Computed values

With r2SCAN, we obtain for the CsBH4 (100) surface (F-43m) a specific surface energy of 0.10 J/m^2.

Calculations on Hf3B (Pnma) with r2SCAN yield a formation energy from the elements of -0.39 eV/atom.

With r²SCAN, by a search for non-collinear orders, we obtain for FeVO3 (Pna21) a net moment μ_net with unconstrained spin directions of 0.00 μB per formula unit.

Calculations on MoSe4 (P1) with r²SCAN+rVV10 yield a volume of 23.7 Å³/atom.

With GW (G0W0 from HSE06), we obtain for Na11BiSn4O16 (P2) (start: HSE06) a computed band gap of 3.09 eV.

With r2SCAN, we obtain for ScS2 (P2/c) a theoretical density of 2.72 g/cc, an energy above the convex hull of competing phases of 28 meV atom⁻¹ and an atomization energy per atom of 5.11 eV/atom.

With r²SCAN+rVV10, we obtain for WMnSiS6 (P1) a theoretical density of 4.63 g/cc, an energy above the convex hull of competing phases of 151 meV atom⁻¹, an atomization energy per atom of 4.58 eV/atom and a density of states at the Fermi level of 0.12 per eV per atom.

With r²SCAN+U, we obtain for MnFe3O10P2 (C2) a volume of 11.3 Å³/atom.

Calculations on WFe2O6 (Cc) with r²SCAN+U yield a volume of 11.9 Å³/atom. When WFe2O6 (Pbcn) is measured, the volume is 10.59 Å³/atom (diffraction).

Calculations on EuCs2O2 (P-1) with r2SCAN (remark: the magnetic order is undecided) yield a net magnetization of 1.25 Bohr magnetons per atom.

With r2SCAN, we obtain for TaTi3C4 (P4/mmm) a shear modulus G of 216 GPa and an E of 517 GPa.

Calculations on AlGa2Mn5 (P4/mmm) with r2SCAN yield a largest local moment of 3.76 Bohr magnetons, a J_s of 0.00 T, a magnitude of the spin polarisation P at the Fermi energy of 0.00 % and a min(E_non-FM) − E_FM of -75 meV per magnetic atom.

With r2SCAN, we obtain for Mo3B4O15 (Pm) a volume of 12.4 Å³/atom.

Calculations on AgBaAs (P6_3/mmc) with r²SCAN, from the elastic constants yield a polycrystalline longitudinal sound velocity of 3.84 km s⁻¹, a shear-wave speed in the polycrystal of 2.26 km s⁻¹ and an elastic Debye temperature of 245 K.

Calculations on CoMnO3(OH) (Pc) with r²SCAN+rVV10 yield a shear modulus G of 148 GPa and an E of 362 GPa.

With r2SCAN, we obtain for MnRe4Si2 (Cmme) (no spin) a theoretical density of 15.52 g/cc, an atomization energy per atom of 6.22 eV/atom and a density of states at the Fermi level of 0.771 per eV per atom.